DFT results

According to PBEsol, tetragonal BaTiO<sub>3</sub> (space group P4mm) (-2.4% equibiaxial strain in (110), other strain components zero) has a calculated lowest direct band-gap energy E<sub>dir</sub> of 1.952 eV. Experiment gives unstrained BaTiO3 (P4mm) a smallest direct gap of 3.05 eV (298 K, optical absorption).

According to GLLB-SC, Cs<sub>2</sub>MgH<sub>4</sub> (space group I4/mmm) (+1.6% [100] uniaxial strain, lateral dimensions fixed) has a calculated lowest direct band-gap energy E<sub>dir</sub> of 6.506 eV.

At the HSE06+D3 level, SiHF<sub>3</sub> (space group Cmc2<sub>1</sub>) (at 6 gigapascals) shows a calculated lowest direct band-gap energy E<sub>dir</sub> of 10.20 eV.

At the TASK level, MgHgBeS<sub>3</sub> (space group Imm2) shows a calculated lowest direct band-gap energy E<sub>dir</sub> of 2.728 eV.

At the vdW-DF-cx level, Ba<sub>2</sub>SrPbS<sub>4</sub> (space group P2/m) (in the unit cell of Ba<sub>2</sub>SrPbSe<sub>4</sub>) shows a calculated lowest direct band-gap energy E<sub>dir</sub> of 2.412 eV.

At the HSE03 level, SnPtS<sub>4</sub> (space group P2/m) shows a calculated lowest direct band-gap energy E<sub>dir</sub> of 0.477 eV.

At the PBE0 level, SnGeSi2O8 (space group P2/m) shows a calculated lowest direct band-gap energy E<sub>dir</sub> of 5.327 eV.

According to PBEsol0, CuGaSeTe (space group I2<sub>1</sub>2<sub>1</sub>2<sub>1</sub>) (+2.4% equibiaxial strain in (100), other strain components zero) has a calculated lowest direct band-gap energy E<sub>dir</sub> of 1.480 eV. As measured, CuGaSeTe (I-42d) has a band gap of 1.5 eV (film, optical transmittance and reflectance).